GFN1-xTB (tight binding) predicts that Si5C3 [Pm] has a density of states within about 0.2 eV of the Fermi level of 0.120 states/eV per atom.
rSCAN gives PtTiN2 [R-3m] a density of states within about 0.2 eV of the Fermi level of 0.575 states/eV per atom and a mean Fermi velocity of 4.130 10⁵ m/s.
DFT (PBEsol) gives Bi2CrNiO6 [P4mm] a density of states within about 0.2 eV of the Fermi level of 0.393 states/eV per atom, a spin polarisation near the Fermi level of 72.35 % and a largest spin moment on one atom of 2.245 μB.
DFT (LDA) predicts that PtCuAl2 [P2/m] (+1.5% biaxial strain in the (001) plane) has a density of states within about 0.2 eV of the Fermi level of 0.331 states/eV per atom, a mean Fermi velocity of 7.283 10⁵ m/s, an energy relative to the unstrained cell of 5.554 meV/atom and a mean in-plane stress, positive in tension of 4.268 GPa.
DFT (LDA) predicts that B2 YZn [Pm-3m] (+2% biaxial strain in the (111) plane, other dimensions held) has a density of states within about 0.2 eV of the Fermi level of 1.175 states/eV per atom, a mean Fermi velocity of 2.809 10⁵ m/s, an energy relative to the unstrained cell of 8.584 meV/atom and a mean in-plane stress, positive in tension of 3.171 GPa.
optB86b-vdW predicts that ReGe2 [I4/mmm] has a density of states within about 0.2 eV of the Fermi level of 0.551 states/eV per atom, a mean Fermi velocity of 5.563 10⁵ m/s and an energy relative to the C2/m structure of 205.0 meV/atom.
PBE+rVV10L predicts that HfNbN2 [Pmmn] has a density of states within about 0.2 eV of the Fermi level of 0.299 states/eV per atom.
DFT (LDA) predicts that CoNi3Ge4 [Pm] has a density of states within about 0.2 eV of the Fermi level of 0.332 states/eV per atom.
DFT (r2SCAN) predicts that Pd2GeSi [Pmn21] (+0.75% biaxial strain in the (001) plane) has a density of states within about 0.2 eV of the Fermi level of 0.231 states/eV per atom, an energy relative to the unstrained cell of 1.006 meV/atom and a mean in-plane stress, positive in tension of 1.499 GPa.
LAK gives KCuWN2 [P-4m2] a density of states within about 0.2 eV of the Fermi level of 0.535 states/eV per atom.
DFT (PBE) gives LiMnS2 [R-3m] (-2.25% biaxial strain in the (10-10) plane) (remark: not the ground state) a density of states within about 0.2 eV of the Fermi level of 0.443 states/eV per atom, a mean Fermi velocity of 3.173 10⁵ m/s, a spin polarisation near the Fermi level of 76.65 %, a largest spin moment on one atom of 3.628 μB, an energy relative to the unstrained cell of 5.795 meV/atom and a mean in-plane stress, positive in tension of -1.960 GPa.
DFT (PBE) predicts that FePt [R-3m] has a density of states within about 0.2 eV of the Fermi level of 0.746 states/eV per atom, a mean Fermi velocity of 4.529 10⁵ m/s, a spin polarisation near the Fermi level of -50.16 % and a largest spin moment on one atom of 2.841 μB. In the lab, FePt (P4/mmm) shows an ordered moment of 2.8 μB (for Fe).
PBE+U gives ZnCu2SnO4 [P4mm] (remark: doubtful) a density of states within about 0.2 eV of the Fermi level of 0.283 states/eV per atom.
DFT (PBE) gives PbSiSb2 [P3m1] a density of states within about 0.2 eV of the Fermi level of 0.239 states/eV per atom.
DFT (PBE) gives InNaO [P4/mmm] (+0.75% biaxial strain in the (001) plane) a density of states within about 0.2 eV of the Fermi level of 0.220 states/eV per atom, a mean Fermi velocity of 5.233 10⁵ m/s, an energy relative to the unstrained cell of 0.240 meV/atom and a mean in-plane stress, positive in tension of 0.532 GPa.
rev-vdW-DF2 gives TiPdTe4 [P-3m1] a density of states within about 0.2 eV of the Fermi level of 0.523 states/eV per atom, a Drude plasma energy (mean over directions) of 2.582 eV, a Drude plasma energy (in the basal plane) of 2.889 eV, a Drude plasma energy (along c) of 1.818 eV, a resistivity times mean free path, ρλ (mean over directions) of 31.17 10⁻¹⁶ Ω m² and a resistivity times mean free path, ρλ (in the basal plane) of 25.05 10⁻¹⁶ Ω m².